{"compound": "PdNiMnSe6", "space_group": "No. 149", "method": "rVV10", "remark": "not the ground state", "net magnetic moment [μB/atom]": 0.31}
{"compound": "AgAu2Ni", "space_group": "No. 8", "method": "HISS", "remark": "doubtful: a missing or small moment may come from starting with too little spin, or none", "density of states within about 0.4 eV of the Fermi level [states/eV per atom]": 0.316}
{"compound": "Pt3Ti", "space_group": "No. 139", "method": "r2SCAN", "density of states within about 0.2 eV of the Fermi level [states/eV per atom]": 0.538, "mean Fermi velocity [10⁵ m/s]": 3.654, "Drude plasma energy (mean over directions) [eV]": 4.222, "Drude plasma energy (in the basal plane) [eV]": 3.753, "Drude plasma energy (along c) [eV]": 5.030, "resistivity times mean free path, ρλ (mean over directions) [10⁻¹⁶ Ω m²]": 14.70}
{"compound": "Zn5CdS4Se2", "space_group": "No. 156", "system": "+6.75% shear strain between [0001] and [11-20]", "method": "PBEsol", "remark": "doubtful", "static dielectric constant": 9.7}
{"compound": "Sc2S", "space_group": "P-3m1", "method": "HSE06", "lowest optical phonon at the zone centre (negative if imaginary) [cm⁻¹]": 179.8}
{"compound": "GaVO4 (gallium vanadate)", "space_group": "No. 12", "method": "r2SCAN", "remark": "without LO-TO splitting", "highest zone-center phonon frequency [cm-1]": 964}
{"compound": "CuNi2Ta", "space_group": "No. 119", "system": "on the lattice of ZrNi2Cu", "method": "r2SCAN", "net magnetic moment [μB/atom]": 0.12}
{"compound": "ZrGa2Al", "space_group": "P4/mmm", "method": "PET-MAD-S 1.6 (machine-learned potential)", "volume [Å³/atom]": 17.1}
{"compound": "SnMgCu2S2Se2", "space_group": "No. 5", "method": "PBEsol", "volume [Å³/atom]": 21.8}
{"compound": "CuYS2", "space_group": "No. 10", "method": "r2SCAN+D3(BJ)", "hole mass (harmonic mean over directions) [m_e]": 0.538}
{"compound": "Zn2Au2La", "space_group": "No. 139", "system": "+1% uniaxial strain along [001]", "method": "r2SCAN+SOC", "volume [Å³/atom]": 20.7}
{"compound": "InLuSe2", "space_group": "No. 8", "method": "PBEsol", "remark": "doubtful: it relaxed to a cell whose proportions differ from the given one's by over 8%", "bulk modulus [GPa]": 43}
{"compound": "Mg2SnSiN4", "space_group": "I-42m", "system": "-1.5% uniaxial strain along [100]", "method": "r2SCAN", "lowest optical phonon at the zone centre (negative if imaginary) [cm⁻¹]": 209.2, "mean electronic relative permittivity": 4.928, "long-wavelength refractive index (mean over directions)": 2.220}
{"compound": "Mg2Si (magnesium silicide)", "space_group": "No. 225", "system": "-2% biaxial strain in the (111) plane", "method": "PBEsol", "remark": "without LO-TO splitting", "highest zone-center phonon frequency [cm-1]": 308, "measured": "unstrained Mg2Si (Fm-3m): highest zone-centre phonon = 266.9 cm⁻¹ (300 K, infrared-active TO mode)"}
{"compound": "ordered Mg0.4Cd0.4Hg0.2Te", "space_group": "No. 44", "method": "r2SCAN", "lowest optical phonon at the zone centre (negative if imaginary) [cm⁻¹]": 23.06, "mean electronic relative permittivity": 6.970, "long-wavelength refractive index (mean over directions)": 2.640}
{"compound": "La2Pd2PBiO2", "space_group": "No. 99", "system": "at 2.5 GPa", "method": "PBEsol", "volume [Å³/atom]": 18.5}
{"compound": "Nb4N5", "space_group": "I4/m", "system": "-0.8% biaxial strain in the (001) plane", "method": "PET-MAD-S 1.6 (machine-learned potential)", "lowest optical phonon at the zone centre (negative if imaginary) [cm⁻¹]": 134.0}
{"compound": "Sc4TiVNi6", "space_group": "C2/m", "system": "at 5 GPa", "method": "PET-OMAD-S (machine-learned potential)", "lowest optical phonon at the zone centre (negative if imaginary) [cm⁻¹]": 54.82}
{"compound": "Sc4P3Se", "space_group": "No. 221", "method": "LDA", "lowest optical phonon at the zone centre (negative if imaginary) [cm⁻¹]": 122.6}
{"compound": "HfSn2S2Se4", "space_group": "No. 156", "method": "PET-OMAD-S+D3(BJ) (machine-learned potential)", "remark": "without LO-TO splitting", "highest zone-center phonon frequency [cm-1]": 321}
{"compound": "Cd3BeO4", "space_group": "No. 121", "method": "r2SCAN", "hole mass (harmonic mean over directions) [m_e]": 1.533}
{"compound": "CdBe5S5Se", "space_group": "P3m1", "method": "r2SCAN", "lowest optical phonon at the zone centre (negative if imaginary) [cm⁻¹]": 47.83, "mean electronic relative permittivity": 5.233, "long-wavelength refractive index (mean over directions)": 2.288, "birefringence (extraordinary less ordinary index)": 0.068}
{"compound": "TeSeO6", "space_group": "No. 148", "system": "+1.2% uniaxial strain along [0001]", "method": "PBEsol", "remark": "doubtful", "static dielectric constant": 20.1}
{"compound": "4H-gallium selenide", "system": "-1% uniaxial strain along [11-20]", "method": "rVV10", "lowest optical phonon at the zone centre (negative if imaginary) [cm⁻¹]": 12.06}